## TaTiCo$_6$ in P$\bar{6}$m2
PW91 results
V/N: 11.8 Å³ per atom

## fluorite-type Al$_2$Cu, (111)-plane biaxial strain: +1%
PBEsol results
V/N: 15.9 Å³ per atom
experiment: unstrained Al2Cu (I4/mcm): volume = 14.96 Å³/atom (diffraction)

## SnSi5C6 in P3m1, +1.5% uniaxial strain along [11-20]
SevenNet-l3i5 (machine-learned potential) results
V/N: 11.5 Å³ per atom

## AgInS$_2$ in Fdd2
PBE results
remark: doubtful: it relaxed to a cell whose proportions differ from the given one's by over 8%
V/N: 25.2 Å³ per atom
experiment: AgInS2 (R-3m): volume = 19.76 Å³/atom (diffraction)

## RbZn$_2$BO$_3$F$_2$ in R32
PBE results
V/N: 17.9 Å³ per atom

## Ga$_4$NPAs$_2$ in R3m
PBE results
V/N: 20.0 Å³ per atom

## h-BN-type MgO
PET-OMAD-S (machine-learned potential) results
V/N: 11.1 Å³ per atom
experiment: MgO (Fm-3m): volume = 9.34 Å³/atom (diffraction)

## ordered HgSe$_{0.5}$Te$_{0.5}$ in P3m1, under uniaxial strain of +1% in the [11$\bar{2}$0] direction
SevenNet-0 (machine-learned potential) results
V/N: 34.0 Å³ per atom

## KNaSbNbO$_6$ in F$\bar{4}$3m, (110)-plane biaxial strain: +3%
PBE results
V/N: 13.2 Å³ per atom

## HfZr3O8 in Amm2, -1.5% biaxial strain in the (001) plane
PBEsol results
V/N: 10.8 Å³ per atom

## Ge$_2$Sb$_2$S$_5$ in Cm
PET-OMAD-S (machine-learned potential) results
V/N: 22.5 Å³ per atom

## CuAu-ordered GaSb$_{0.5}$As$_{0.5}$
PBEsol results
V/N: 25.5 Å³ per atom

## KLaCd$_2$O$_4$ in P4/mmm
SevenNet-0 (machine-learned potential) results
V/N: 16.8 Å³ per atom

## HgZn4S4Se in R3m
MACE-MPA-0 (machine-learned potential) results
V/N: 22.2 Å³ per atom

## K2Si2O5 in I41/a
MACE-MPA-0 (machine-learned potential) results
V/N: 16.8 Å³ per atom
experiment: K2Si2O5 (Cc): volume = 15.15 Å³/atom (150 K, diffraction)

## NaRu$_3$Si$_2$ in P6/mmm
SevenNet-l3i5 (machine-learned potential) results
V/N: 16.3 Å³ per atom

## TiSi$_2$N$_4$ in I$\bar{4}$2d
GFN1-xTB (tight binding) results
V/N: 10.3 Å³ per atom

## Ta$_5$Pt$_3$Si$_8$ in Pm, (001)-plane biaxial strain: +2.25%
r2SCAN results
V/N: 15.4 Å³ per atom

## PbTi$_2$SnO$_6$ in P4/mmm, 6 GPa
SevenNet-l3i5 (machine-learned potential) results
V/N: 12.1 Å³ per atom

## Na$_2$NiVO$_4$ in Imma
PBE+U results
V/N: 10.6 Å³ per atom

## ordered Ge$_{0.5}$Si$_{0.5}$O$_2$ in Imm2
PBEsol results
V/N: 18.9 Å³ per atom

## ReAu$_2$Cl$_6$ in R$\bar{3}$
rVV10 results
remark: not the ground state
V/N: 23.6 Å³ per atom

## Li$_7$Sn$_2$ in Cmmm
PET-OMAD-S (machine-learned potential) results
V/N: 17.2 Å³ per atom
experiment: volume = 17.84 Å³/atom (diffraction)

## Ru$_3$Ni in P$\bar{6}$m2
WC results
V/N: 12.8 Å³ per atom

## NbW$_2$MoSe$_8$ in Imm2
LDA results
V/N: 19.8 Å³ per atom

## LiMgPtSn in F-43m
MACE-MPA-0 (machine-learned potential) results
V/N: 17.1 Å³ per atom
experiment: volume = 16.36 Å³/atom (diffraction)

## ordered Ta$_{0.5}$Nb$_{0.5}$P in Imm2, (001)-plane biaxial strain: +0.8%
SevenNet-l3i5 (machine-learned potential) results
V/N: 16.2 Å³ per atom

## GaNbTe$_2$ in P$\bar{3}$m1
PET-OMAD-S (machine-learned potential) results
V/N: 24.2 Å³ per atom

## FePdOSe in Pm
PET-OMat-S (machine-learned potential) results
remark: doubtful
V/N: 16.1 Å³ per atom

## PbCaZrHfO$_6$ in F$\bar{4}$3m
SevenNet-l3i5 (machine-learned potential) results
V/N: 14.4 Å³ per atom

## ZnSnO$_2$ in P4mm
PBE+D3(BJ) results
remark: doubtful
V/N: 16.8 Å³ per atom

## MgZnTe2 in R3m
PET-MAD-S 1.6 (machine-learned potential) results
V/N: 31.0 Å³ per atom